r²SCAN+D3 predicts that orthorhombic Pb<sub>2</sub>(VO)<sub>3</sub>(SeO<sub>3</sub>)<sub>5</sub> [Pnma, #62] has a V/N of 14 Å³ per atom. In the lab, it shows a volume of 14.74 Å³/atom (293 K, diffraction).
r²SCAN+rVV10 predicts that monoclinic Li<sub>2</sub>WO<sub>3</sub>(TeO<sub>3</sub>) [P2<sub>1</sub>/c, #14] has a V/N of 12 Å³ per atom. Experiment gives it a volume of 12.21 Å³/atom (293 K, diffraction).
PBE+D3 gives orthorhombic SrB<sub>4</sub>O<sub>7</sub> (strontium tetraborate) [Pmn2<sub>1</sub>, #31] a V/N of 8 Å³ per atom. Experimentally, it has a volume of 8.42 Å³/atom (diffraction).
revPBE gives rhombohedral perovskite LAO a V/N of 11 Å³ per atom. As measured, it has a volume of 10.85 Å³/atom (diffraction).
PET-OMat (a learned potential that was trained on PBE), at its own relaxed structure and not DFT's predicts that AlB2-type uranium diboride has a V/N of 11 Å³ per atom. In experiments on it, the volume is 11.28 Å³/atom (diffraction).
PBE gives rock-salt potassium fluoride a V/N of 20 Å³ per atom. As measured, it has a volume of 19.11 Å³/atom (diffraction).
r2SCAN gives CrB-type NbB [Cmcm] a V/N of 11 Å³ per atom. When it is measured, the volume is 11.39 Å³/atom (diffraction).
r²SCAN+D3 predicts that chalcopyrite copper aluminum telluride has a V/N of 27 Å³ per atom.
LAK gives cubic Pd<sub>2</sub>HfGa [Fm-3m, #225] a V/N of 17 Å³ per atom.
RPBE gives hexagonal ZrIrSn [P-62c, #190] a V/N of 20 Å³ per atom. In the lab, ZrIrSn (P-62m) shows a volume of 18.88 Å³/atom (diffraction).
PBE predicts that tetragonal BaMn<sub>2</sub>P<sub>2</sub> [I4/mmm, #139] has a V/N of 20 Å³ per atom. In the lab, it shows a volume of 21.29 Å³/atom (diffraction).
vdW-DF-cx gives Li2In2GeS6 [Cc] a V/N of 22 Å³ per atom. Measurements on it find a volume of 22.29 Å³/atom (296 K, diffraction).